Computed values

formula & symmetry & case & experiment & functional & result \\
\hline
zinc blende cadmium sulfide & F-43m & uniaxial strain ε = +0.75% along [111] & unstrained CdS (zincblende, F-43m): band gap 2.4 eV (300 K, direct) & DFT-PBE & computed electronic band gap 1.02 eV \\
Nb2TaK3O9 & P4/mmm & applied [001]–[110] shear of +1.12% & - & SevenNet-0 (machine-learned potential) & energy difference ΔE with respect to the unstrained lattice -2.563 meV/atom; shear stress 0.904 GPa \\
GaB2N3 & Imm2 & +0.8% biaxial strain in the (001) plane & - & DFT-PBEsol & energy difference ΔE with respect to the unstrained lattice 1.582 meV/atom; mean in-plane stress σ_∥ (positive = tensile) 4.510 GPa \\
Zn2Cu3S5 & I4/mmm & - & - & DFT (LDA) & average DOS within approximately ±0.2 eV of the Fermi level 0.437 states/eV per atom \\
alpha-quartz SiO2 & P3221 & +1% biaxial strain in the (0001) plane & SiO2 (amorphous): electron mass 0.5 m_e (film, tunnelling effective mass, thermally grown thin oxide, Fowler-Nordheim tunnelling) & DFT-PBEsol & electron band mass 0.50 m_e \\
Sn3Hf2O10 & Cmmm & - & - & MACE-MPA-0 (machine-learned potential) & G_VRH 90.74 GPa; Hill Young's modulus E_H 233.6 GPa \\
L12 Pt3Ga & Pm-3m & - & Pt3Ga (P4/mbm): volume 14.76 Å³/atom (diffraction) & DFT (r2SCAN) & volume per atom 15.0 A^3/atom \\
lead nickel tungstate & Fm-3m & uniaxial strain ε = -2% along [001] & - & DFT-PBEsol & directional harmonic mean hole mass ⟨1/m_h*⟩⁻¹ 0.701 m_e; maximum atom-resolved spin moment 1.584 μ_B; energy difference ΔE with respect to the unstrained lattice 2.763 meV/atom; axial stress under uniaxial loading (tensile positive) -3.545 GPa \\